[r2SCAN] Li2ZnGeTe4 (I-42m): volume = 29.5 Å³/atom
[r2SCAN+rVV10] MnAt2 (C2/m, no. 12): volume = 36.2 Å³/atom
[BEEF-vdW] Mg3LaZr2 (P4/mmm, no. 123): volume = 24.7 Å³/atom
[r2SCAN+rVV10] C4Cl3CoO4Ge (R3): volume = 18.7 Å³/atom
[r2SCAN+D3(BJ)-ATM] AuBiS (P1, no. 1): volume = 26.9 Å³/atom
[MACE-MPA-0 (machine-learned potential)] InFeIr2 (P4/mmm, no. 123), ordering with P4/mmm symmetry, 33% of pairs unlike: volume = 15.5 Å³/atom
[optPBE-vdW] MnP-type palladium monosilicide, P = 1.5 GPa: volume = 15.2 Å³/atom [experiment: PdSi (Pnma) at ambient pressure: volume 14.51 Å³/atom (diffraction)]
[HSE06] LiO2Cl (Cmcm, no. 63) (remark: doubtful: it relaxed to a cell whose proportions differ from the given one's by over 8%): volume = 14.9 Å³/atom [experiment: LiO2Cl (P42/ncm): volume 14.35 Å³/atom (293 K, diffraction)]
[rev-vdW-DF2] silicon monoselenide (F-43m, no. 216): volume = 28.6 Å³/atom
[r2SCAN+rVV10] Ni2Ag2In5Bi (P3m1, no. 156): volume = 20.8 Å³/atom
[GFN1-xTB (tight binding)] In4Al3N2P5 (R3m): volume = 21.6 Å³/atom
[PBEsol] Ta5Mo (Cmmm, no. 65), P = 16 GPa: volume = 16.1 Å³/atom
[r2SCAN] IrCo3 (Imm2, no. 44): volume = 11.8 Å³/atom
[r2SCAN+D3(BJ)] BiSbP2Te6 (Cm, no. 8), ε_biax = -3% in the (100) plane: volume = 29.7 Å³/atom
[PBEsol] Nb2PbC (P6_3/mmc, no. 194): volume = 16.1 Å³/atom
[rMS-RPBEl] ordered In0.6Al0.4As0.4Sb0.6 (R3m, no. 160): volume = 30.8 Å³/atom
[PET-MAD-S 1.6+D3(BJ) (machine-learned potential)] CaSrSTe (R3m): volume = 29.2 Å³/atom
[rVV10] MnPd (P4/mmm, no. 123), P = 12 GPa (remark: not the ground state): volume = 14.2 Å³/atom [experiment: MnPd (P4/mmm) at ambient pressure: volume 14.84 Å³/atom (diffraction)]
[vdW-DF2] CaH2F4 (Fddd): volume = 11.2 Å³/atom
[CHGNet 0.3.0 (machine-learned potential)] Sr4AgCu3 (Pmm2, no. 25), uniaxial strain ε = +0.5% along [100]: volume = 29.6 Å³/atom
[MACE-MPA-0 (machine-learned potential)] Cs2CdTiO4 (I-4): volume = 21.4 Å³/atom
[r2SCAN] LiScTe2 (Imm2, no. 44): volume = 25.9 Å³/atom
[vdW-DF-C09] Rb3NbO4 (I-42m, no. 121), ε_biax = +4.5% in the (100) plane: volume = 24.4 Å³/atom
[PET-MAD-S 1.6 (machine-learned potential)] Cu2GeS3 (Cm), Cm order: volume = 18.5 Å³/atom
[PBEsol] ordered PbS0.5Se0.25Te0.25 (R-3m, no. 166), ordering with R-3m symmetry, 20% of pairs unlike: volume = 28.2 Å³/atom
[PBEsol] MgBeSnPbAs4 (C2, no. 5), ordered variant in I-4: volume = 25.2 Å³/atom
[PBEsol] Y2C electride (R-3m), +0.75% biaxial strain in the (10-10) plane: volume = 22.5 Å³/atom [experiment: unstrained Y2C (R-3m): volume 22.71 Å³/atom (diffraction)]
[SevenNet-0 (machine-learned potential)] TaNbSi3C5 (P3m1, no. 156), uniaxial strain ε = -2% along [1-100]: volume = 11.8 Å³/atom
[PET-OMat-S (machine-learned potential)] LaCoO3 (Imma): volume = 11.5 Å³/atom [experiment: LaCoO3 (Pm-3m): volume 11.15 Å³/atom (diffraction)]
[SevenNet-l3i5+D3(BJ) (machine-learned potential)] CBrN (Pmmn): volume = 21.3 Å³/atom
[MACE-MPA-0+D3(BJ) (machine-learned potential)] ordered ZnS0.25Se0.5Te0.25 (P-4m2, no. 115): volume = 23.3 Å³/atom
[r2SCAN] stannite-type Cu2HgGeS4: volume = 19.9 Å³/atom [experiment: volume 19.84 Å³/atom (diffraction)]